DFT results

PW91 gives BaSrAl₇Ge (space group P4mm, no. 99) ((001) plane strained biaxially by +3%) a density of states within about 0.2 eV of the Fermi level of 0.347 states/eV per atom. PET-OMAD-S (machine-learned potential) gives SnSi4C5 (space group P3m1) (remark: without LO-TO splitting) a top optical phonon of 902 cm-1. GGA-PBE predicts that NaCl-type strontium monoselenide has a static permittivity of 11.9. In the lab, it shows a static permittivity of 8.5. PET-OMAD-S (machine-learned potential) gives zero-dimensional perovskite Cs₄PbI₆ a volume of 49.4 Å³/atom. GGA-PBE gives W₃GeSi₅ (space group Imm2, no. 44) ((001) plane strained biaxially by -0.8%) a volume of 13.8 Å³/atom. TPSS predicts that TaNbCo6 (space group P-6m2) has a density of states within about 0.2 eV of the Fermi level of 0.890 states/eV per atom. GGA-PBE predicts that ordered LiCl₀.₅Br₀.₅ (space group R3̄m, no. 166) (strained +0.75% in shear between [11̄00] and [0001]) has an energy relative to the unstrained cell of 0.053 meV/atom and a shear stress of 0.121 GPa. r²SCAN predicts that Cs₂PbO₃ (space group Cmcm, no. 63) (remark: doubtful: it includes the strain energy of another functional's geometry) has an energy of formation of -1.38 eV/atom. SevenNet-l3i5 (machine-learned potential) predicts that PbSnGe2 (space group R3m) has a shear modulus (Hill average) of 11.46 GPa, a Young's modulus (Hill average) of 31.85 GPa, an elastic constant C11 of 63.81 GPa, an elastic constant C12 of 39.91 GPa, an elastic constant C13 of 39.71 GPa and an elastic constant C33 of 68.13 GPa. GGA-PBEsol gives Ba₂HfZrO₆ (space group Fm3̄m, no. 225) a volume of 14.4 Å³/atom. GGA-PBEsol predicts that B2 FeCo (space group Pm-3m) has a lattice constant a of 2.799 Å, a density of 8.690 g/cm³ and a mean distance to the nearest neighbour of 2.424 Å. Experimentally, FeCo (Pm-3m) has a = 2.85 Å (simple cubic) and a density of 8.2 g/cm³ (wairauite). GGA-PBEsol predicts that SrPbTi₂O₆ (space group Pmm2, no. 25) ((010) plane strained biaxially by -0.75%) has a longest distance from Sr to its first shell of neighbours of 2.890 Å and a strain normal to the (010) plane of 0.489 %. MACE-MPA-0 (machine-learned potential) predicts that Ge₂V₃C₃Sn₂ (space group P3m1, no. 156) has a bulk modulus of 93 GPa. PET-MAD-S 1.6 (machine-learned potential) gives Au₂Pb (space group Fd3̄m, no. 227) a volume of 21.8 Å³/atom. Measurements on Au2Pb (Fd-3m) find a volume of 20.75 Å³/atom (diffraction). AM05 predicts that CaNiGeH (space group P4/nmm, no. 129) ((100) plane strained biaxially by +1%) has a density of states within about 0.2 eV of the Fermi level of 0.355 states/eV per atom. GGA-PBE predicts that CsMn2Bi2 (space group I4/mmm) (remark: not the ground state) has a volume of 33.7 Å³/atom. GGA-PBE predicts that NbZr₂O₆ (space group Immm, no. 71) ((001) plane strained biaxially by -0.8%) has a density of states within about 0.2 eV of the Fermi level of 0.638 states/eV per atom, an energy relative to the unstrained cell of 1.701 meV/atom and a mean in-plane stress, positive in tension of -3.069 GPa. GGA-PBE predicts that MgLaScO₄ (space group I4mm, no. 107) has a calculated band gap of 2.70 eV. revPBE+D3(BJ) gives Mg4As2Se (space group P-6m2) (remark: without LO-TO splitting) a top optical phonon of 436 cm-1. PBE+D3(BJ) predicts that Pt₃Se₄S₂ (space group R3, no. 146) ((0001) plane strained biaxially by +2%) has an energy relative to the unstrained cell of 9.568 meV/atom and a mean in-plane stress, positive in tension of 3.968 GPa. GGA-PBEsol gives Cu₂CdHfO₄ (space group P3̄m1, no. 164) a density of states within about 0.2 eV of the Fermi level of 0.450 states/eV per atom and a largest spin moment on one atom of 0.002 μB. BLYP gives NbTi₃O₈ (space group C2/m, no. 12) ((100) plane strained biaxially by +1.2%) (remark: doubtful: the average over energy may be far from the value at the Fermi level itself, and can even change the other way) a density of states within about 0.4 eV of the Fermi level of 0.370 states/eV per atom. DFT-LDA gives Ni₃Sn₂Bi₂ (space group C2/m, no. 12) a density of states within about 0.2 eV of the Fermi level of 0.469 states/eV per atom. GGA-PBEsol predicts that Sn₂PbSi₅ (space group P4̄2m, no. 111) (in the unit cell of Sn₂GeSi₅) has a shear modulus (Hill average) of 37.70 GPa, a Young's modulus (Hill average) of 99.32 GPa, an elastic constant C11 of 124.2 GPa, an elastic constant C12 of 74.00 GPa, an elastic constant C13 of 72.54 GPa and an elastic constant C33 of 128.7 GPa. GGA-PBE predicts that TaSi5C5Sn (space group P3) (+3% uniaxial strain along [11-20]) has a density of states within about 0.4 eV of the Fermi level of 0.231 states/eV per atom, an energy relative to the unstrained cell of 6.627 meV/atom and a uniaxial stress, positive in tension of 5.722 GPa. optB88-vdW predicts that Na₄MoWO₈ (space group F4̄3m, no. 216) ([110] axis strained by +2.4%, remaining dimensions unchanged) has a hole mass (harmonic mean over directions) of 3.739 m_e. GGA-PBEsol gives Sc₅AlIn₂N₈ (space group P2, no. 3) a mean electron mass of 0.45 m_e. GGA-PBE predicts that SnSi4Ge5 (space group I-4m2) (-1.2% biaxial strain in the (001) plane) (remark: doubtful) has a mean electron mass of 0.25 m_e. DFT-LDA gives BaCaHf₂O₆ (space group Amm2, no. 38) a volume of 13.7 Å³/atom. GGA-PBE predicts that AuCuSn₂ (space group P3̄m1, no. 164) (under uniaxial strain of -1.5% in the [11̄00] direction) has a lattice constant a of 4.274 Å, a lattice constant c of 5.341 Å, a density of 9.658 g/cm³, a mean distance to the nearest neighbour of 2.714 Å, a shortest distance from Sn to its first shell of neighbours of 2.758 Å and a longest distance from Sn to its first shell of neighbours of 2.878 Å. In experiments on unstrained AuCuSn2 (P-3m1), a = 4.26, c = 5.269 Å (single crystal, X-ray diffraction). GGA-PBEsol predicts that TaSbO₅ (space group Cmcm, no. 63) has a mean electron mass of 0.47 m_e. PET-OMat-S (machine-learned potential) predicts that Li12ReMoN8 (space group P-4m2) has an energy of formation of -0.75 eV/atom.